First-principles data

antifluorite Mg2Si, -1.5% biaxial strain parallel to (001) by SevenNet-l3i5 (machine-learned potential) → cell volume per atom 21.1 Å^3/atom; vs experimental value: unstrained Mg2Si (Fm-3m): volume = 21.22 Å³/atom (diffraction)
Al2AsSb (No. 115), P = 4 GPa by WC → direction-averaged hole mass mh (harmonic mean) 0.206 m_0
ScAlN2 (No. 156), -4.5% biaxial strain parallel to (0001) by PBE → cell volume per atom 12.0 Å^3/atom
HfPtSi (F-43m), +1.2% biaxial strain in the (001) plane by PBEsol → cell volume per atom 18.6 Å^3/atom; vs experimental value: unstrained HfPtSi (Pnma): volume = 15.91 Å³/atom (diffraction)
2H-ZnSe by r²SCAN+D3(BJ) → cell volume per atom 22.2 Å^3/atom; vs experimental value: volume = 22.39 Å³/atom (diffraction)
ZrSiS (No. 129) by PBE → lowest optical phonon frequency at Γ (imaginary shown as negative) 129.9 1/cm
Y2ZnCu (Fm-3m) by PET-OMAD-S (machine-learned potential) → cell volume per atom 21.0 Å^3/atom
CsInSe2 (No. 140) by PBEsol → Debye temperature from elastic constants 153.8 K